Relaxed structures from a DFT study of Si on O's site in MgAl2O4 (Fd-3m)

They can include metastable forms and reference structures, such as a clean host or a free molecule. Learned potentials proposed many of the starting structures, and made any amorphous part.

A periodic cell (Al24Mg12O47Si, charge +3, atomic moments summing to 0.6 μB), relaxed in r2SCAN with forces of up to 0.21 eV/Å left:
84
Lattice="-8.0847 -4.0424 4.0424 -4.0424 4.0424 8.0847 -4.0424 8.0847 -4.0424" pbc="T T T"
Al -6.073 8.083 -1.956
Al -4.05 6.037 -1.947
O -5.955 6.171 -1.876
O -9.972 3.948 -0.068
O -4.13 6.183 -0.073
O -5.928 7.999 -0.076
Al -2.081 2.068 0.05
Al -6.035 6.085 0.025
O -3.926 1.922 0.142
Al -8.083 4.088 0.051
O -6.171 4.195 0.158
O -7.961 6.01 0.168
Mg -11.83 4.172 0.286
Mg -7.045 1.039 1.031
Mg -7.026 9.134 1.024
Si -11.24 6.288 1.595
O -3.912 0.121 1.921
O -10.227 1.898 1.926
O -2.137 1.927 1.945
Al -10.109 0.011 2.033
Al -6.037 4.084 2.04
O -7.968 4.226 1.955
O -6.105 5.992 1.95
Al -7.924 6.105 2.026
O -8.183 -0.101 2.143
Al -4.043 2.042 2.064
O -5.951 2.18 2.147
O -8.185 8.005 2.128
O -12.244 3.891 2.157
O -4.131 3.947 2.168
Mg -9.153 3.112 3.006
Mg -5.039 -0.988 3.062
Mg -5.005 7.118 3.058
O -8.272 6.202 3.867
O -9.998 7.996 3.872
O -9.957 -0.11 3.965
Al -8.093 0.136 3.969
Al -6.089 2.093 3.999
O -4.164 2.171 3.999
O -5.949 3.977 3.982
O -8.02 -1.901 4.076
O -6.181 0.206 4.112
Al -12.108 4.067 4.068
Al -4.043 4.074 4.062
Al -8.08 8.129 4.052
O -7.997 10.119 4.143
O -8.04 1.961 4.179
O -10.207 4.234 4.186
O -11.997 6.012 4.213
Al -10.107 6.118 4.235
O -6.197 8.201 4.161
Mg -11.103 1.027 5.086
Mg -7.078 5.148 5.053
Mg -11.115 9.111 5.075
O -7.916 -0.152 5.916
O -6.295 1.929 5.904
O -7.989 8.192 5.942
Al -5.94 0.183 6.029
O -11.994 4.194 5.984
O -10.204 6.005 6.048
Al -8.131 2.189 6.052
Al -10.119 4.088 6.113
O -3.917 4.199 6.147
Al -12.121 6.099 6.136
Al -14.092 8.119 6.102
O -9.973 2.148 6.198
O -8.181 4.024 6.204
O -14.018 6.201 6.208
O -5.894 6.184 6.248
O -12.216 8.009 6.219
Mg -5.221 2.982 6.936
Mg -9.201 -1.021 7.203
Mg -9.091 7.125 7.152
O -8.156 2.151 7.948
O -9.985 3.943 8.004
O -12.222 6.196 8.026
Al -10.088 2.047 8.117
Al -8.095 4.075 8.123
Al -14.09 6.055 8.111
O -12.015 1.918 8.228
O -6.03 4.198 8.228
O -10.242 0.144 8.264
O -10.196 1.946 10.017
Al -12.084 2.066 10.073

A periodic cell (Al24Mg12O47Si, charge +2), relaxed in r2SCAN with forces of up to 0.24 eV/Å left:
84
Lattice="-8.0847 -4.0424 4.0424 -4.0424 4.0424 8.0847 -4.0424 8.0847 -4.0424" pbc="T T T"
Al -3.984 6.027 -1.988
O -5.835 6.29 -1.905
O -9.933 3.888 -0.208
O -4.07 6.269 -0.126
O -5.909 8.017 -0.087
Al -2.024 2.072 0
Al -8.043 4.067 0.018
Al -5.994 6.096 0.009
O -3.894 1.885 0.128
O -6.083 4.207 0.102
O -7.901 5.974 0.123
Mg -11.762 4.361 0.167
Mg -7.095 9.075 1.04
Mg -7.037 1.028 1.058
O -3.895 0.091 1.935
O -10.206 1.914 1.893
O -2.132 1.936 1.931
O -7.807 4.133 1.917
O -6.075 5.999 1.925
Al -5.966 4.044 2.025
Al -7.923 6.036 2.016
O -8.202 -0.091 2.114
Al -2.028 0.077 2.069
Al -4.014 2.025 2.054
O -5.897 2.129 2.147
O -8.297 7.91 2.113
O -4.103 3.939 2.15
O -12.091 4.235 2.159
Si -10.493 5.209 2.222
Mg -9.038 3.047 2.956
Mg -5.063 -1.028 3.08
Mg -4.991 7.1 3.081
O -8.206 -1.883 3.922
O -10.021 -0.088 3.914
O -10.24 4.334 3.93
O -8.271 6.201 3.89
Al -8.104 0.007 4.041
Al -6.074 2.013 4.027
O -4.149 2.133 3.977
O -5.919 3.942 3.961
O -9.984 8.116 3.99
Al -8.087 8.119 4.024
O -7.995 1.926 4.123
Al -4.025 4.039 4.069
Al -12.149 4.116 4.148
O -6.209 8.217 4.117
O -6.21 0.076 4.177
O -7.959 10.168 4.166
O -12.077 6.02 4.326
Al -10.175 6.303 4.264
Mg -7.087 5.083 5.019
Mg -11.089 1.042 5.071
Mg -11.105 9.215 5.139
O -6.248 1.88 5.903
O -7.976 8.214 5.923
O -8.053 0.146 5.953
Al -8.125 2.04 6.037
O -11.929 4.154 5.994
O -10.175 5.963 6.042
Al -14.069 8.076 6.03
Al -6.173 0.024 6.093
O -3.919 4.16 6.092
O -9.998 2.197 6.178
O -8.187 3.964 6.174
Al -10.071 4.084 6.201
O -14.02 6.132 6.183
Al -12.128 6.079 6.156
O -5.962 6.191 6.154
O -12.164 7.99 6.194
Mg -5.197 2.932 6.957
Mg -9.077 -1.018 7.102
Mg -9.024 7.093 7.125
O -8.163 2.161 7.971
O -9.966 3.942 8.04
O -12.197 6.172 8.013
Al -10.082 2.028 8.115
Al -8.061 4.048 8.117
Al -14.096 6.065 8.074
O -10.212 0.11 8.217
O -11.997 1.898 8.224
O -6.027 4.174 8.223
O -10.19 1.91 9.999
Al -12.115 2.07 10.09
Al -14.138 4.044 10.096

A periodic cell (Al24Mg12O47Si, charge +2), relaxed in r2SCAN with forces of up to 0.17 eV/Å left:
84
Lattice="-8.0847 -4.0424 4.0424 -4.0424 4.0424 8.0847 -4.0424 8.0847 -4.0424" pbc="T T T"
Al -3.989 6.075 -1.994
O -5.861 6.281 -1.916
O -4.092 6.255 -0.124
O -5.867 8.042 -0.111
Al -2.066 2.094 -0.035
Al -5.988 6.111 0.023
O -3.903 1.868 0.119
Al -7.983 4.089 0.064
O -6.076 4.218 0.096
O -10.009 4.164 0.188
O -7.916 5.981 0.177
Mg -7.054 1.054 1.036
Mg -7.048 9.092 1.07
Si -10.433 5.323 1.691
O -3.904 0.083 1.925
O -10.217 1.93 1.907
O -2.121 1.91 1.905
O -7.78 4.117 1.942
O -6.055 5.986 1.935
O -8.25 -0.072 2.05
Al -4.012 2.01 2.045
Al -5.943 4.041 2.024
Al -2.064 0.057 2.065
O -5.885 2.144 2.112
O -4.084 3.923 2.143
O -11.937 4.163 2.116
Al -7.898 6.005 2.102
O -8.269 7.884 2.097
Mg -9.112 3.146 3.012
Mg -5.061 -1.037 3.069
Mg -5.01 7.099 3.115
O -8.301 -1.862 3.824
O -10.075 -0.072 3.874
O -10.028 7.885 3.856
Al -8.146 0.029 3.978
O -6.242 0.133 4.039
Al -6.097 2.009 3.983
O -4.129 2.113 3.972
O -5.897 3.915 3.965
Al -4.011 4.014 4.049
O -8.165 6.171 3.96
Al -8.121 8.081 4.004
O -8.025 1.948 4.1
Al -12.06 4.089 4.141
O -6.239 8.252 4.098
O -7.979 10.201 4.146
Mg -7.974 -3.732 4.151
O -11.948 5.981 4.209
Al -10.023 6.005 4.226
O -10.183 4.117 4.344
Mg -11.088 1.054 5.071
Mg -7.067 5.004 5.057
Mg -11.055 9.093 5.077
Al -6.194 -0.06 5.931
O -8.086 0.134 5.882
O -6.262 1.811 5.863
O -8.027 8.252 5.886
Al -8.141 2.009 6.028
O -12.029 4.218 6.049
Al -6.097 8.103 6.028
O -3.923 4.152 6.105
O -10.19 5.986 6.069
Al -12.102 6.111 6.137
O -6.014 6.211 6.11
O -10.013 2.144 6.239
O -8.159 3.915 6.227
Al -10.1 4.04 6.182
O -14.041 6.281 6.264
O -12.235 8.042 6.258
Mg -5.23 2.877 6.894
Mg -9.055 -1.037 7.064
Mg -9.01 7.099 7.114
O -8.152 2.113 7.996
O -9.982 3.923 8.04
O -12.248 6.255 8.033
Al -10.079 2.01 8.112
Al -8.075 4.014 8.114
Al -14.118 6.075 8.135
O -10.199 0.083 8.221
O -12.005 1.868 8.222
O -6.019 4.152 8.202
O -10.22 1.91 10.004
Al -10.06 0.058 10.061
Al -12.16 2.094 10.059

A periodic cell (Al24Mg12O47Si, charge +4), relaxed in r2SCAN with forces of up to 0.17 eV/Å left:
84
Lattice="-8.0847 -4.0424 4.0424 -4.0424 4.0424 8.0847 -4.0424 8.0847 -4.0424" pbc="T T T"
Al -3.954 5.918 -1.95
O -5.812 6.271 -1.924
O -4.058 6.275 -0.138
O -5.852 8.057 -0.131
Al -7.977 4.125 0.029
Al -6.002 6.141 0.001
O -3.896 1.919 0.137
Al -2.046 2.058 0.066
O -10.189 4.168 0.075
O -6.112 4.242 0.113
O -7.937 6.031 0.094
Mg -7.049 1.042 1.042
Mg -7.036 9.181 1.037
Si -11.018 5.215 1.084
O -3.905 0.135 1.922
O -2.101 1.931 1.921
O -12.029 4.171 1.911
O -7.946 4.241 1.914
O -6.128 6.019 1.913
O -10.147 1.86 1.959
Al -4.029 2.068 2.035
Al -6.021 4.114 2.025
Al -8.006 6.144 1.962
O -10.095 6.156 2.016
Al -10.048 -0.049 2.056
Al -2.052 0.055 2.062
O -5.939 2.215 2.132
O -4.125 3.994 2.13
O -8.212 8.016 2.088
O -8.146 -0.163 2.172
Mg -9.065 3.09 3.031
Mg -4.964 7.077 3.025
Mg -5.11 -0.866 3.115
O -8.305 6.263 3.8
Mg -8.269 11.663 3.839
O -4.128 2.183 3.925
O -10.018 8.019 3.907
O -9.907 -0.159 3.957
Al -6.041 2.029 3.999
Al -3.978 4.073 3.998
Al -8.096 8.112 4.017
O -8.006 -2.049 4.094
Al -8.011 0.085 4.051
O -7.945 1.945 4.132
O -5.937 4.018 4.059
Al -12.071 4.118 4.135
Al -10.141 6.143 4.107
O -10.186 4.235 4.155
O -12.008 6.018 4.184
O -6.128 8.099 4.19
O -7.865 9.923 4.242
Mg -7.196 5.345 4.906
Mg -11.05 1.047 5.043
Mg -11.08 9.189 5.081
O -7.934 0.137 5.929
O -6.164 1.962 5.91
Al -8.089 2.035 6.05
O -11.988 4.228 6
O -3.937 4.169 6.027
O -10.187 6.016 5.983
O -7.913 8.101 5.985
Al -6.041 0.145 6.078
Al -10.075 4.108 6.074
Al -12.099 6.129 6.115
O -9.95 2.206 6.157
Mg -5.937 3.83 6.159
O -8.038 4.012 6.158
O -5.864 6.049 6.234
O -14.029 6.266 6.294
O -12.235 8.047 6.253
Mg -9.07 -0.964 7.077
Mg -9.083 7.082 7.144
O -8.165 2.181 7.957
O -9.961 3.987 7.965
O -12.242 6.271 8.048
Al -10.054 2.068 8.08
Al -8.096 4.068 8.128
O -10.184 0.139 8.213
O -11.958 1.916 8.201
O -6.079 4.167 8.165
Al -14.057 5.918 8.153
O -10.173 1.939 10.013
Al -12.029 2.054 10.049
Al -10.042 0.062 10.069

A periodic cell (Al24Mg12O47Si, charge +3, atomic moments summing to 0.5 μB), relaxed in r2SCAN with forces of up to 0.32 eV/Å left:
84
Lattice="-8.0847 -4.0424 4.0424 -4.0424 4.0424 8.0847 -4.0424 8.0847 -4.0424" pbc="T T T"
Al -3.993 5.947 -1.985
O -5.832 6.267 -1.926
O -4.068 6.247 -0.154
O -9.972 3.891 -0.124
O -5.87 8.019 -0.123
Al -8.064 4.07 0.016
Al -6.002 6.099 0.001
O -3.906 1.878 0.139
Al -2.059 2.046 0.068
Mg -11.871 4.101 0.099
O -6.126 4.208 0.115
O -7.919 5.996 0.106
Mg -7.067 9.086 1.012
Mg -7.066 1.006 1.057
Si -11.026 5.719 1.626
O -3.914 0.099 1.928
O -10.214 1.877 1.902
O -7.938 4.199 1.907
O -6.102 6 1.909
O -2.142 1.934 1.959
Al -6.026 4.064 2.02
Al -7.944 6.072 1.989
Al -2.058 0.059 2.074
Al -4.046 2.032 2.058
O -5.941 2.149 2.132
O -4.133 3.94 2.134
O -11.999 4.283 2.098
O -8.294 7.939 2.095
O -8.176 -0.161 2.183
Mg -9.131 3.106 2.989
Mg -5.075 -1.011 3.064
Mg -4.998 7.087 3.054
O -9.98 -0.142 3.949
O -5.945 3.963 3.949
O -8.27 6.175 3.859
O -10.015 7.995 3.915
Al -6.106 2.051 3.997
O -4.174 2.14 3.973
Al -4.042 4.037 4.037
Al -8.095 8.084 4.012
Al -8.105 0.081 4.064
O -8.025 1.956 4.103
Al -12.075 4.104 4.114
O -6.202 8.175 4.144
O -7.995 10.111 4.147
O -8.014 -1.965 4.23
O -6.22 0.106 4.172
O -10.189 4.239 4.179
O -12 6.01 4.248
Al -10.111 6.13 4.248
Mg -7.084 5.096 5.049
Mg -11.091 1.03 5.068
Mg -11.095 9.149 5.109
O -6.288 1.908 5.863
O -7.975 8.147 5.926
O -8.068 0.197 5.957
Al -8.157 2.076 6.036
O -11.984 4.174 5.992
Al -6.15 0.115 6.076
Al -10.098 4.069 6.125
O -3.934 4.155 6.127
O -10.192 5.98 6.056
Al -12.113 6.076 6.135
Al -14.077 8.073 6.054
O -10.014 2.174 6.197
O -8.174 3.97 6.209
O -14.02 6.151 6.19
O -12.199 7.991 6.203
O -5.88 6.134 6.256
Mg -5.28 2.935 6.918
Mg -9.096 -0.979 7.129
Mg -9.066 7.077 7.154
O -8.161 2.156 7.985
O -9.998 3.929 8.022
O -12.209 6.173 8.017
Al -10.089 2.023 8.105
Al -8.12 4.043 8.12
Al -14.072 6.024 8.085
O -10.238 0.108 8.239
O -12.015 1.885 8.216
O -5.975 4.179 8.251
O -10.21 1.899 10.013
Al -12.085 2.034 10.047
Al -14.128 4.007 10.118

A periodic cell (Al52Mg26O103Si, charge -2), relaxed in r2SCAN:
182
Lattice="12.1271 4.0424 0 4.0424 0 12.1271 0 -12.1271 4.0424" pbc="T T T"
Mg 9.056 0.992 0.989
O 4.301 -0.009 1.841
O 1.884 -2.107 1.878
O 9.985 -2.114 1.889
O 12.211 0.135 1.879
Al 2.022 -3.987 2.003
Al 8.092 -2.025 2.027
Al 6.106 -0.025 1.986
Al 12.075 2.002 2.034
O 3.93 -4.117 2.116
O 6.22 -1.936 2.133
O 7.99 -0.121 2.142
O 10.132 2.081 2.142
Mg 2.933 -0.807 2.937
Mg 7.063 -5.029 3.017
Mg 11.063 -0.953 3.003
O 11.889 -5.934 3.796
O 6.188 -8.195 3.919
O 3.915 -5.898 3.925
O 2.117 -4.092 3.911
O 10.172 -4.127 3.878
O 7.98 -1.907 3.945
O 6.182 -0.11 3.932
O 11.954 2.104 3.946
O 4.302 -10.274 4.019
Al 8.08 -8.083 4.014
O 1.844 -7.796 4.014
Al 1.974 -5.984 4.004
Al 10.06 -6.033 3.991
Al 4.025 -3.989 4.018
Al 12.113 -4.004 4.02
Al 6.047 -2.002 4.027
Al 10.059 2.022 4.049
O 10.008 -7.982 4.121
O 8.178 -6.174 4.122
O 5.943 -3.91 4.138
O 4.126 -2.079 4.123
O 12.192 -2.018 4.107
Al 8.066 0.004 4.058
O 9.956 0.125 4.17
O 8.151 1.921 4.173
O 1.838 -0.007 4.306
Mg 0.556 -11.563 4.594
Mg 5.066 -7.034 5.011
Mg 13.127 1.048 5.049
Mg 9.123 -3.019 5.054
Mg 5.073 0.997 5.085
Si 1.859 -10.243 5.907
O 6.002 -10.226 5.93
O 8.173 -7.976 5.926
O 9.983 -6.182 5.92
O 1.888 -6.106 5.928
O 4.152 -3.915 5.938
O 12.103 -3.762 5.879
O 5.945 -2.122 5.943
Al 8.093 -6.053 6.044
Al 6.069 -4.032 6.043
Al 4.028 -2.008 6.038
Al 12.088 -1.953 6.014
O 8.16 0.128 5.971
O 9.955 1.919 5.971
Al 4.114 -10.085 6.073
Al 10.047 -8.109 6.078
Al 2.034 -7.99 6.073
O 7.984 -4.147 6.141
Al 10.072 0.026 6.08
Al 14.105 4.014 6.112
O 11.876 -8.301 6.183
O 4.036 -8.076 6.231
O 6.19 -5.934 6.15
O 2.131 -1.946 6.21
O 10.175 -1.848 6.169
O 3.922 -0.116 6.195
O 11.991 -0.064 6.17
Mg 11.314 -5.147 6.963
Mg 7.05 -9.077 7.081
Mg 3.047 -5.06 7.061
Mg 7.075 -1.028 7.075
O 6.201 -4.147 7.945
O 10.152 -8.218 7.992
O 7.988 -5.954 7.951
Al 8.13 -4.058 8.046
O 3.933 -1.923 7.979
O 12.007 -1.887 7.958
O 10.203 -0.095 7.984
O 4.036 -9.924 8.078
O 2.195 -8.079 8.073
Al 4.067 -8.051 8.104
Al 12.1 -8.087 8.108
Al 6.083 -6.044 8.083
O 10.041 -3.97 8.145
Al 10.118 -2.043 8.055
Al 4.033 -0.015 8.083
Al 12.112 -0.001 8.071
Al 14.148 1.988 8.07
Al 2.028 -10.086 8.162
O 5.998 -7.928 8.231
O 4.192 -6.112 8.222
O 8.216 -2.157 8.158
O 5.942 0.103 8.177
O 14.036 0.087 8.184
O 12.232 1.899 8.18
O 12.102 -6.229 8.353
Mg 9.09 -7.058 9.108
Mg 5.052 -3.07 9.056
Mg 13.105 -3.008 9.108
Mg 9.087 1.025 9.111
O 4.185 -7.925 10.037
O 5.976 -6.133 10.014
O 8.213 -3.955 9.957
O 10.008 -2.16 9.959
O 4.136 0.096 10.009
O 12.232 0.098 9.976
O 14.008 1.875 9.958
Al 8.059 -10.089 10.124
Al 6.073 -8.054 10.129
O 12.192 -8.005 10.099
O 14.014 -6.186 10.053
Al 4.057 -6.042 10.113
Al 10.111 -4.064 10.075
O 6.193 -1.973 10.133
Al 8.096 -2.047 10.066
Al 6.086 -0.034 10.051
Al 14.132 -0.019 10.088
Al 12.117 2.019 10.072
O 6.169 -9.978 10.246
Al 12.082 -6.096 10.16
O 12.001 -4.155 10.23
O 3.918 -4.132 10.213
O 14.253 -1.898 10.22
O 7.994 -0.153 10.16
O 10.252 2.138 10.172
O 7.973 -8.176 10.25
O 10.164 -5.953 10.273
Mg 15.081 2.979 11.033
Mg 3.037 -9.074 11.097
Mg 7.098 -5.028 11.126
Mg 11.126 -1.047 11.071
Mg 11.059 -9.113 11.16
O 6.187 -0.223 11.878
O 7.963 -9.988 12.037
O 6.162 -8.181 12.04
O 14.255 -8.222 12.046
O 3.928 -5.926 12.02
O 11.977 -5.939 12.044
O 10.196 -4.133 12.024
O 7.992 -1.95 11.96
O 14.245 -0.095 12.002
O 12.042 2.138 11.98
Al 6.057 -10.093 12.144
Al 4.025 -4.021 12.111
Al 12.106 -4.029 12.12
Al 6.08 -2.046 12.071
Al 14.142 -2.013 12.116
Al 8.106 -0.008 12.105
Al 10.149 1.991 12.09
O 4.138 -10.225 12.22
Al 8.057 -8.082 12.179
Al 10.069 -6.044 12.155
O 5.933 -3.912 12.208
O 14.025 -3.916 12.209
O 4.124 -2.083 12.206
O 12.237 -2.124 12.225
O 10.089 0.082 12.198
O 9.962 -7.966 12.271
O 8.169 -6.167 12.271
Mg 13.106 -7.08 13.102
Mg 9.096 -2.992 13.145
Mg 5.056 -7.043 13.156
O 5.933 -10.23 14.028
O 12.228 -3.921 14.021
Al 4.002 -10.078 14.096
O 8.15 -7.985 14.094
O 9.972 -6.167 14.06
Al 14.133 -4.033 14.114
O 3.893 -8.168 14.202
O 12.018 -8.192 14.24
Al 10.07 -8.087 14.163
Al 8.054 -6.056 14.17
O 6.16 -5.867 14.218
O 14.194 -5.932 14.181
Mg 6.966 -9.181 15.355

A periodic cell (Al52Mg26O103Si, atomic moments summing to 1 μB), relaxed in r2SCAN with forces of up to 0.15 eV/Å left:
182
Lattice="12.1271 4.0424 0 4.0424 0 12.1271 0 -12.1271 4.0424" pbc="T T T"
Mg 9.067 0.998 1.004
O 1.894 -2.125 1.893
O 9.984 -2.112 1.899
O 4.213 0.097 1.901
O 12.215 0.125 1.887
Al 2.017 -4.018 2.009
Al 8.079 -2.017 2.021
Al 6.083 -0.01 2.011
O 3.926 -4.137 2.119
O 6.18 -1.913 2.129
O 7.972 -0.113 2.137
Al 12.089 1.995 2.051
O 10.158 2.093 2.153
Mg 7.068 -5.04 3.02
Mg 2.996 -0.953 2.998
Mg 11.091 -0.988 3.022
O 11.917 -5.925 3.827
O 6.183 -8.195 3.924
O 3.921 -5.926 3.926
O 2.12 -4.126 3.916
O 10.192 -4.122 3.908
O 7.965 -1.906 3.934
O 6.171 -0.104 3.931
Al 8.088 -8.089 4.018
Al 2.003 -6.024 4.018
Al 10.067 -6.026 4.005
Al 4.033 -4.017 4.027
Al 12.123 -4.026 4.031
Al 6.053 -2.01 4.034
O 11.991 2.117 3.956
O 4.217 -10.214 4.128
O 10.051 -7.979 4.132
O 1.904 -7.898 4.121
O 8.19 -6.183 4.127
O 5.946 -3.921 4.141
O 4.136 -2.106 4.136
O 12.223 -2.091 4.132
Al 8.072 0.001 4.051
Al 10.082 2.017 4.059
O 1.902 0.094 4.22
O 9.975 0.111 4.163
O 8.173 1.913 4.17
Mg 0.442 -11.682 4.485
Mg 5.067 -7.047 5.021
Mg 9.091 -3.018 5.049
Mg 5.065 1 5.078
Mg 13.13 1.013 5.057
Si 1.797 -10.322 5.84
O 8.19 -7.979 5.926
O 9.985 -6.18 5.932
O 1.908 -6.112 5.944
O 4.152 -3.919 5.941
O 12.213 -3.861 5.937
O 5.945 -2.125 5.946
O 6.007 -10.205 5.951
Al 8.087 -6.058 6.049
Al 6.066 -4.037 6.048
Al 12.103 -1.99 6.041
O 8.173 0.114 5.963
O 9.971 1.91 5.966
Al 4.163 -10.059 6.097
Al 10.063 -8.106 6.092
Al 2.057 -7.953 6.094
Al 4.036 -2.014 6.052
Al 10.084 0.005 6.068
Al 14.133 4.029 6.091
O 11.91 -8.285 6.199
O 3.983 -8.133 6.207
O 6.181 -5.948 6.159
O 7.976 -4.154 6.153
O 2.126 -1.922 6.179
O 10.199 -1.895 6.163
O 3.923 -0.111 6.187
O 11.998 -0.098 6.165
Mg 11.169 -5.085 7.033
Mg 7.09 -9.074 7.09
Mg 3.049 -5.034 7.073
Mg 7.072 -1.024 7.076
O 3.98 -9.952 8.024
O 10.182 -8.202 7.999
O 2.166 -8.137 8.022
O 7.979 -5.959 7.959
O 6.185 -4.153 7.954
O 3.92 -1.92 7.98
O 12.01 -1.906 7.958
O 10.203 -0.115 7.969
Al 12.117 -8.082 8.095
Al 4.067 -8.048 8.11
Al 6.075 -6.051 8.082
Al 8.103 -4.052 8.064
Al 10.108 -2.035 8.065
Al 4.03 -0.015 8.09
Al 12.107 -0.006 8.069
Al 14.128 1.997 8.059
Al 2.055 -10.062 8.21
O 5.973 -7.952 8.212
O 4.168 -6.142 8.207
O 10.015 -3.954 8.168
O 8.206 -2.147 8.174
O 5.936 0.098 8.19
O 14.021 0.093 8.175
O 12.214 1.901 8.17
O 12.214 -6.174 8.263
Mg 9.082 -7.064 9.11
Mg 5.056 -3.052 9.068
Mg 13.111 -3.011 9.107
Mg 9.097 1.015 9.085
O 13.987 1.867 9.944
O 12.225 -7.978 10.029
O 4.163 -7.948 10.017
O 5.96 -6.152 10.003
O 8.205 -3.948 9.975
O 10.003 -2.149 9.973
O 12.213 0.094 9.976
Al 8.068 -10.101 10.117
Al 6.067 -8.068 10.121
O 14.038 -6.168 10.055
Al 12.102 -6.07 10.134
Al 4.047 -6.043 10.111
Al 10.107 -4.053 10.09
Al 8.099 -2.037 10.084
Al 6.096 -0.027 10.063
Al 14.121 -0.02 10.083
O 4.139 0.1 10.05
Al 12.099 2.008 10.073
O 6.163 -9.986 10.233
O 7.967 -8.187 10.234
O 10.197 -5.956 10.234
O 12.012 -4.153 10.222
O 3.915 -4.128 10.209
O 6.197 -1.956 10.161
O 14.253 -1.904 10.213
O 8 -0.126 10.186
O 10.218 2.134 10.197
Mg 15.058 2.944 11.015
Mg 3.042 -9.068 11.137
Mg 11.086 -9.095 11.12
Mg 7.082 -5.038 11.118
Mg 11.102 -1.024 11.098
O 6.198 -0.202 11.911
O 7.962 -9.994 12.026
O 6.161 -8.189 12.028
O 14.251 -8.214 12.036
O 3.922 -5.931 12.013
O 11.995 -5.944 12.025
O 10.206 -4.147 12.014
O 7.999 -1.93 11.994
O 14.245 -0.089 11.999
O 12.033 2.133 11.989
Al 6.057 -10.102 12.135
Al 8.07 -8.083 12.147
Al 10.088 -6.055 12.136
Al 4.023 -4.024 12.111
Al 12.113 -4.03 12.124
Al 6.093 -2.048 12.091
Al 14.137 -2.006 12.121
Al 8.092 0.002 12.118
Al 10.129 2.015 12.105
O 4.138 -10.232 12.237
O 9.979 -7.97 12.249
O 8.18 -6.169 12.248
O 5.93 -3.918 12.216
O 14.027 -3.909 12.225
O 4.136 -2.055 12.223
O 12.229 -2.118 12.229
O 10.023 0.11 12.226
Mg 13.113 -7.073 13.114
Mg 5.05 -7.046 13.133
Mg 9.102 -3.025 13.139
O 5.94 -10.227 14.029
O 9.983 -6.171 14.045
O 12.224 -3.917 14.029
Al 4.011 -10.071 14.109
O 8.173 -7.977 14.058
Al 14.134 -4.021 14.13
O 3.916 -8.164 14.227
O 12.02 -8.201 14.244
Al 10.091 -8.083 14.15
Al 8.071 -6.057 14.152
O 6.163 -5.917 14.24
O 14.21 -5.925 14.202
Mg 7.038 -9.122 15.204
